Computed values

Measurements on Sr2FeTaO6 (alloy, Pnma) find a band gap of 2.08 eV (nanostructure, diffuse reflectance). With WC, we obtain for cubic strontium iron tantalum oxide (Sr₂FeTaO₆) (Fm3̄m) (remark: doubtful: the gap is so narrow that the bands may be crossed or inverted) a calculated VBM–CBM gap of 0.03 eV. Calculations on rhombohedral indium gallium aluminum antimonide (InGa₃Al₃Sb₇) (R3m) with r²SCAN yield a conduction-band effective mass of 0.05 m_0. Calculations on orthorhombic zirconium boride (Zr₂B₃) (Cmcm) ([001] axis strained uniaxially by -1%) with GGA-PBEsol yield a V/N of 11.2 Å³/atom. Calculations on rhombohedral intermetallic FeCo₃Pt₃ (R3m) with EAM (force field) yield a bulk modulus of 206 GPa. With WC, we obtain for orthorhombic intermetallic Fe₅Pt₆Ni (Cmmm) a magnetic moment of 1.50 Bohr magnetons per atom. Calculations on tetragonal intermetallic Fe₂Pt₂PdNi (P4mm) with BLYP (remark: doubtful: it includes the strain energy of another functional's geometry) yield a formation enthalpy of -0.07 eV atom⁻¹. With rVV10, we obtain for C4H7BrINS2 (Cc) (at 6 GPa) (remark: doubtful: the cell isn't fully relaxed; without LO-TO splitting) a highest Γ-point phonon frequency of 3134 cm⁻¹. With HSE06+D3(BJ), we obtain for monoclinic C₆H₈N₂O₂ (P2₁/c) (external pressure of 1.5 GPa) (remark: without LO-TO splitting) a highest Γ-point phonon frequency of 3218 cm⁻¹. Calculations on Pt2Cu3 (I4/mmm) (on the lattice of Au2Cu3) with BEEF-vdW yield a N(E) within ~0.2 eV of EF of 0.464 states/eV per atom. Measurements on unstrained Bi2Se3 (R-3m) find a volume of 28.38 Å³/atom (diffraction). With PET-OMat-S+D3(BJ) (machine-learned potential), we obtain for rhombohedral Bi₂Se₃ ([11̄00] axis strained uniaxially by -1.5%) a V/N of 28.2 Å³/atom. Calculations on HfTiO4 (I-4m2) with SG4 yield a V/N of 12.6 Å³/atom. Calculations on orthorhombic intermetallic SrAu₂ZnSn (F222) (ordered I4̄m2 structure) with r²SCAN yield a N(E) within ~0.4 eV of EF of 0.433 states/eV per atom. In the lab, PbO2 (Pbcn) shows a volume of 13.49 Å³/atom (diffraction). With GGA-PBEsol, we obtain for α-PbO2 (Pbcn) a V/N of 13.7 Å³/atom. With MACE-MPA-0 (machine-learned potential), we obtain for tetragonal intermetallic La₃YIn₄ (P4/mmm) a second-order elastic constant C44 of 31.17 GPa, an isotropic Poisson ratio (VRH) of 0.355, a longitudinal sound velocity vl (polycrystalline) of 3.239 km/s, a polycrystalline transverse sound velocity of 1.537 km/s and a Debye temperature from elastic constants of 165.8 K. With optPBE-vdW, we obtain for trigonal ScGe₂BiTe₅ (P3m1) a calculated VBM–CBM gap of 0.69 eV. With r²SCAN, we obtain for AsF3 (Fm-3m) a calculated minimum direct energy gap of 3.089 eV. Calculations on VGaF3 (Pm-3m) with r2SCAN0 yield a V/N of 14.0 Å³/atom. Calculations on monoclinic silver nickel iodide (AgNiI₄) (C2) (under +1.5% shear between [010] and [100]) with LDA yield a magnetic moment of 0.00 Bohr magnetons per atom. With GGA-PBEsol, we obtain for Cu2HgSnS4 (I-42m) (-4.5% uniaxial strain along [100]) a total energy per atom referenced to zero strain of 5.286 meV atom⁻¹ and a σ_uniaxial (tensile > 0) of -1.657 GPa. With WC, we obtain for Tl2IrBr5 (P4/mmm) a calculated VBM–CBM gap of 0.00 eV. With GGA-PBEsol, we obtain for cubic intermetallic TaPd (Pm3̄m) a N(E) within ~0.2 eV of EF of 1.258 states/eV per atom, a mean carrier speed at the Fermi energy of 4.052 10⁵ m/s and a relative total energy (P4/nmm phase taken as zero) of 352.4 meV atom⁻¹. Calculations on trigonal MgCd₃SSe₃ (P3m1) ((0001)-plane biaxial strain: -1.5%) with SevenNet-0 (machine-learned potential) yield a V/N of 27.8 Å³/atom. Calculations on trigonal potassium ruthenium fluoride (K₂RuF₆) (P3̄m1) with GGA-PBEsol yield a N(E) within ~0.2 eV of EF of 0.823 states/eV per atom, a spin polarisation in the vicinity of the Fermi level of -100 %, a Hill shear modulus of 10.83 GPa, an isotropic Young's modulus in the Voigt–Reuss–Hill (VRH) scheme of 28.80 GPa, a second-order elastic constant C11 of 52.15 GPa and a second-order elastic constant C12 of 23.07 GPa. With GGA-PBEsol, we obtain for Ga4AlP5 (I-4m2) (at 1.5 GPa) (remark: doubtful) a refractive index at a wavelength of 193 nm of 1.134.